DFT results

low-density a-InGaZnO4 (ρ = 5.53 g/cm³), H atom (of a hydroxyl; nearest O at 0.973 and 2.01 Å; its O has Zn at 1.93 Å (which has 4 O), Zn at 1.98 Å (5 O)) at interstitial H (charge -1; as a hydroxyl; nearest metals Zn at 2.4 Å, Zn at 2.6 Å, In at 2.8 Å, Zn at 3.2 Å and In at 3.3 Å) / HSE06 on r²SCAN geometries (remark: such values missed their lab check, which had only other elements; a learned potential made the glass; metals trap two of the electrons, and in HSE06 such forms are almost never as stable as charge +1) / C_Q(²H): 0.273 MHz / η (EFG): 0.04
the reaction SiI* → I* + Si* on Si-terminated TiSi(210) (axes b < c < a) / r²SCAN+rVV10//rev-vdW-DF2 (remark: not checked against measurements) / ΔE_r (each adsorbed species calculated separately): -0.27 eV
Mo(110) (clean surface), Mo(CO)6 adsorbed on a full inhibitor layer of pyridine (bound by pyridine → C5H4N* + ½ H2; 4.6 per nm²), slab cell with a surface area of 1.54 nm² / r²SCAN+rVV10 (remark: not checked against measurements) / adsorption energy of the intact molecule, negative when bound: -0.44 eV
substitution of CH3O3S⁻ for H2O in aqueous [Ru(H2O)6]³⁺ to form [Ru(CH3O3S)(H2O)5]²⁺, ligand, in any protonation state: methanesulfonate / ωB97M-V/SMD//B3LYP-D4 with 12 explicit outer waters (remark: this method missed its lab check; the method's mean absolute error on like measurements is 1.8 log units) / log10 K_assoc at T = 25 °C: 0.6 / standard Gibbs free energy of reaction at 25 °C: -3.3 kJ mol⁻¹
the gas-phase reaction InCl2(OSiH3) → InCl(OSiH3) + Cl / a collision-limit estimate on ωB97M(2)//PBE0-D3(BJ) (remark: not checked against measurements) / upper limit of log10 k∞ (k∞ in s⁻¹) at 200 °C: -22.9 / upper limit of log10 k∞ (k∞ in s⁻¹) at 300 °C: -15.9 / upper limit of log10 k∞ (k∞ in s⁻¹) at 400 °C: -11.0
adsorbate-free Cu(111) surface, ordered monolayer of the alcohol C18H38O (R-OH → RO* + ½ H2, R = octadecyl), coverage 5.21 molecules nm⁻², 2 per surface cell / BEEF-vdW on rev-vdW-DF2 geometries (remark: this kind of calculation missed its lab check; such changes were mostly too negative) / work function difference (coated minus uncoated): -1.31 eV
low-cristobalite SiO2(101) carrying 4.9 single silanol (≡Si–OH) sites per nm², etch step (*O)TiF3 + HF(g) + H2O(g) → *OH + H2O(g) + TiF4(g) (HF breaking the last Ti-O back bond, with H2O as the proton's relay; once the site has reacted with 2 HF; Ti in place of the reacting Si atom; the site also has a dative bond to *OH), 1.63 nm² slab model / r²SCAN+rVV10 / pre-reaction highest occupied energy level of the slab with respect to vacuum: -8.22 eV / vacuum-referenced lowest unoccupied eigenvalue of the slab prior to the step: -3.83 eV / E_HOMO of the reacted slab (E_vac = 0, any gas product removed): -7.98 eV / lowest unoccupied orbital energy ε_LUMO of the slab relative to E_vac (post-step, any volatile product removed): -1.54 eV
a free-standing (101) film of 8 cation layers cut from polar orthorhombic (Pca21) HfO2, polar axis c, at +1.5% biaxial strain, with 1 × (OH⁻ added on the positive face and H⁺ added on the negative face) per 37 Å² cell / one-shot HSE06 on r²SCAN+rVV10 orbitals and geometries (remark: not checked against measurements) / surface energy σ (mean of both faces, relative to the equally strained crystal and free H2O at 0 K): 1.2 J/m2 / energy relative to the bulk monoclinic (P21/c) phase without strain and free H2O at 0 K: 451.0 meV per cation / total energy of the uncleaved crystal at matching strain relative to that of undeformed monoclinic bulk (space group P21/c): 87.4 meV per cation / ΔE per surface charge pair added by H2O uptake, vs. the bare slab (negative if favorable): -2.806 eV
an isolated pair of neutral Pd and Bi atoms, lowest electronic state found, classical scattering by the repulsive part of the potential, by centre-of-mass energy / scalar-relativistic r²SCAN (remark: not checked against measurements) / momentum-transport cross section for collisions at 100 eV: 5.76 Å² / momentum-transport cross section for collisions at 300 eV: 3.83 Å² / momentum-transport cross section for collisions at 1000 eV: 2.20 Å² / momentum-transport cross section for collisions at 3000 eV: 1.24 Å²
gas-phase dissociative electron attachment e⁻ + HfCl2(NMe2)2 → HfCl(NMe2)2 + Cl⁻ / PBE0-D3(BJ)//ωB97X-D3(BJ) (remark: not checked against measurements) / 0 K thermochemical threshold energy: 1.89 eV
the aqueous cleavage of the Ge-Te bond of GeH2(OH)-TeGeH3 (a cluster model of GeTe) by H3PO4, 3 further explicit waters, etchant at 1 mol/L, direct path with no adduct / ωB97M-V/C-PCM//B3LYP-D4 (remark: this method missed its lab check) / ΔG of the reactant complex vs. separated reactants (25 °C): 22.2 kJ mol⁻¹ / ΔG_PC relative to isolated reactants (T = 25 °C): 61.7 kJ mol⁻¹
Ni2Si [Pnma], jump of one host Ni atom into a neighboring Ni vacancy, 2.61 Å jump with fractional vector 0.37, 0, 0.27, from the 4c Ni site whose nearest neighbor is Si at 2.32 Å to the 4c Ni site whose nearest neighbor is Si at 2.29 Å / RPBE (remark: not checked against measurements) / migration barrier: 1.16 eV / migration energy of the reverse jump, E_m,rev: 1.15 eV
the reaction Rh(cyclo[C(CHCH3)CHCHCHCH])* → Rh* + cyclo[C(CHCH3)CHCHCHCH]* on Rh(111) / harmonic transition-state theory on rev-vdW-DF2 (remark: this method missed its lab check on barriers) / log10(k_1/s⁻¹), forward step, T = 200 °C: 9.3 / log10(k_1/s⁻¹), forward step, T = 300 °C: 9.9 / log10(k_1/s⁻¹), forward step, T = 400 °C: 10.3 / log10 of the reverse rate coefficient in s⁻¹ per surface site at 300 °C, for unit coverages of the reacting species: 9.7
gas-phase reaction ZrF2Cl2 → ZrF2Cl + Cl / r²SCAN-D4//PBE0-D3(BJ) (remark: not checked against measurements) / bond dissociation enthalpy (BDE) at 298 K: 491.5 kJ mol⁻¹
4H-SiC (P63mc) with As on 2.08% of the Si sites (1.0×10²¹ cm⁻³), periodic array of neutral dopants, site beside 4 C (quasi-cubic), at the undoped r2SCAN lattice, site symmetry 3m, no spin-orbit coupling / r²SCAN (remark: not checked against measurements; another form is close in energy, and other methods may prefer it) / E_F − E_CBM of the pure host at equal electron concentration with a homogeneous compensating background charge: 0.332 eV
single Ir adatom at an Zn-substituted B-type step of Ir(111), with every second edge atom replaced by Zn / transition-state theory on RPBE with r²SCAN+rVV10's prefactor (remark: the same calculation in r2SCAN+rVV10 missed its lab check on barriers; the adatom is metastable, as it's lower once it enters or rearranges the surface; the added element's arrangement is assumed; the prefactor is assumed, and may be tenfold off) / k_ex,down per path (T = 25 °C): 2.2e+07 s⁻¹ / k_ex,down per path (T = 100 °C): 2.2e+08 s⁻¹ / k_ex,down per path (T = 250 °C): 3.2e+09 s⁻¹ / k_ex,down per path (T = 400 °C): 1.4e+10 s⁻¹
Si0.5Ge0.5(100)-(2×1), with one H on each dimer atom, etch step H(g) → H (on the site's neighbour Si), with none of the surface's bonds parted (the first reaction of H• near the Si-Si back bond of (*Si)2SiH2; once the site has reacted with 1 H2), at a site with one Si that starts bonded to Si at 2.35, Si at 2.36, Si at 2.39 and Ge at 2.41 Å, 1.22 nm² cell / rev-vdW-DF2//r²SCAN+rVV10 (remark: not checked against measurements; one random arrangement of the alloy) / ΔE (separated reactants → product): -0.94 eV
C2LaNi [Amm2], lattice parameters a < b < c / r²SCAN / a-axis length: 4.013 angstrom / b-axis lattice constant: 4.535 angstrom / c-axis length: 6.117 angstrom; vs experimental value: a = 3.96, b = 4.564, c = 6.203 Å (orthorhombic Amm2, powder XRD, on the paper's own axes)
single gas-phase pair of neutral K and Ge atoms, lowest-lying state found, unrestricted orbitals / scalar-relativistic r²SCAN / net unpaired electron count at an internuclear distance of 1.1 Å: 1 / net unpaired electron count at an internuclear distance of 1.2 Å: 1 / net unpaired electron count at an internuclear distance of 1.3 Å: 1 / net unpaired electron count at an internuclear distance of 1.4 Å: 1 / net unpaired electron count at an internuclear distance of 1.5 Å: 1 / net unpaired electron count at an internuclear distance of 1.6 Å: 1
dissociation of adsorbed C2H4 into adsorbed CH2CH and adsorbed H on the Ru/Si-terminated (110) surface of CsCl-type RuSi / harmonic transition-state theory on r²SCAN+rVV10//rev-vdW-DF2 (remark: the same calculation in rev-vdW-DF2 missed its lab check on barriers) / log10(k_1/s⁻¹), forward step, T = 200 °C: 3.8 / log10(k_1/s⁻¹), forward step, T = 300 °C: 5.3 / log10(k_1/s⁻¹), forward step, T = 400 °C: 6.4 / log10 of the reverse rate coefficient in s⁻¹ per surface site at 300 °C, for unit coverages of the reacting species: 6.5 / log10 of the reaction probability per gas-surface collision at 300 °C: -2.1
a 3-atom In cluster on Ta(110), lowest form found, unreacted with the surface / r²SCAN+rVV10 (remark: this method missed its lab check) / per-atom dissociation energy of the supported cluster into isolated adatoms: 0.17 eV / binding energy of one atom to the rest of the adsorbed cluster, relative to an isolated adatom (positive if bound): 0.35 eV / per-atom atomisation energy of the adsorbed cluster into gas-phase atoms, leaving the clean slab: 3.35 eV
amorphous indium gallium oxide with an atomic In:Ga ratio of 2:1, O atom (bonded to 2 In and 1 Ga; to 3 In and 1 Ga without the defect; 1.78 Å from the defect) at interstitial H (charge +1; as a hydroxyl; nearest metals Ga at 2.5 Å, Ga at 2.6 Å, Ga at 2.6 Å, In at 2.8 Å and In at 2.9 Å) / LAK on r²SCAN geometries (remark: such values missed their lab check; a learned potential made the glass) / ¹⁷O quadrupole coupling constant (C_Q): -2.29 MHz
amorphous In-Ga-Zn oxide (In:Ga:Zn = 1:1:2), Ga atom (bonded to 4 O; 3.93 Å from the defect) at an O vacancy holding one H (charge -1; as H on metal; the missing O was bonded to 1 In and 2 Zn; nearest metals Zn at 1.9 Å, Zn at 2.3 Å, Zn at 2.9 Å, In at 2.9 Å and Zn at 3.3 Å) / r²SCAN (remark: such values missed their lab check; a learned potential made the glass; it may ionize in a larger cell; metals trap two of the electrons, and in HSE06 such forms are almost never as stable as charge +1; includes a lasting rearrangement of the glass) / ⁷¹Ga quadrupolar coupling constant C_Q: 17.7 MHz / η (EFG): 0.87
gas-phase reaction Zr(vinyl)(NMe2)3 → ZrH(NMe2)3 + C2H2 / PBE0-D3(BJ) (remark: not checked against measurements) / reaction enthalpy at 298 K: 198.5 kJ mol⁻¹ / reaction entropy ΔS_r (298 K, 1 bar): 131 J/(mol K)